Calculated properties

crystal & symmetry & case & theory & calculated energy band gap [eV] & experimental value \\
\hline
HCdOCl(11-20) & P6_3mc & 9.1 Å film & DFT-r2SCAN & 3.5 & - \\
PbSbS2Br(100) & C2/m & 20.5 Å film & PBE0@PBE & 2.1 & - \\
MgTi(110) & Pm-3m & 7.1 Å film & DFT-r2SCAN & 0.0 & - \\
ordered GeS0.5Se0.5 & Pmc2_1 & two-dimensional crystal, 3 layers & DFT-HSE06 & 1.6 & bulk GeS0.5Se0.5 (alloy, Pnma): band gap = 1.38 eV (polarised absorption and photoreflectance) \\
lanthanum yttrium oxide & P-3m1 & - & HSE06@PBE & 5.7 & - \\
ordered GaTe0.5Se0.5 & P3m1 & two-dimensional crystal, 4 layers & HSE06@PBE & 1.2 & GaTe0.5Se0.5 (alloy, monoclinic, C2/m): band gap = 1.8 eV (nanostructure, photoluminescence) \\
corundum-type lutetium sulfide & - & - & DFT-PBE & 2.4 & band gap = 3.44 eV (295 K, optical absorption edge) \\
GeSb2STe3 & R3m & two-dimensional crystal, 1 layer & DFT-HSE06 & 0.5 & - \\
alpha-mercury sulfide(10-10) & - & 11.9 Å film & DFT-HSE06 & 2.5 & bulk HgS (P3121): band gap = 2.0 eV (red form) \\
L11 CuNi(10-10) & - & 5.7 Å film & optB88-vdW & 0.0 & - \\
wulfenite (PbMoO4) & I41/a & - & HSE06@PBE & 4.2 & - \\
rutile-type silica(100) & - & 10.5 Å film & LAK & 5.7 & bulk SiO2 (P42/mnm): optical gap = 8.75 eV (single crystal, 290 K, optical absorption threshold) \\
β1-ZnNi(110) & P4/mmm & 7.5 Å film & DFT-PBEsol & 0.0 & - \\
In2GaAlO6 & R3 & - & DFT-HSE06 & 3.5 & - \\
2H-WS2 & P63/mmc & - & DFT-r2SCAN & 1.1 & band gap = 1.3 eV (2H, indirect) \\
Cd2ZnSe2Te & P1 & - & HSE06@PBE & 1.4 & - \\
Al3PSb2(100) & Imm2 & 4.2 Å film & HSE06@PBE & 2.3 & - \\
Bi3SbTe6 & Pm & - & HSE06@PBE & 0.5 & - \\
W2SSe3 & Pmc21 & sheet, 2 layers & r²SCAN+D3(BJ) & 1.3 & - \\
SiH & P-3m1 & - & HSE06@PBE & 2.7 & - \\
Ga4AlAs5 & Cm & (010) surface, 6.1 Å film & HSE06@PBE & 0.9 & Al0.2Ga0.8As (alloy, F-43m): band gap = 1.7 eV (film, host layers of quantum well solar cell) \\
zircon-type yttrium arsenate(110) & - & 5.0 Å film & DFT-r2SCAN & 4.3 & - \\
ordered K1.5Na0.5TeO4 & P-3m1 & - & revPBE+D3 & 2.7 & - \\
zinc-blende aluminum phosphide & F-43m & - & DFT-r2SCAN & 1.9 & band gap = 2.49 eV \\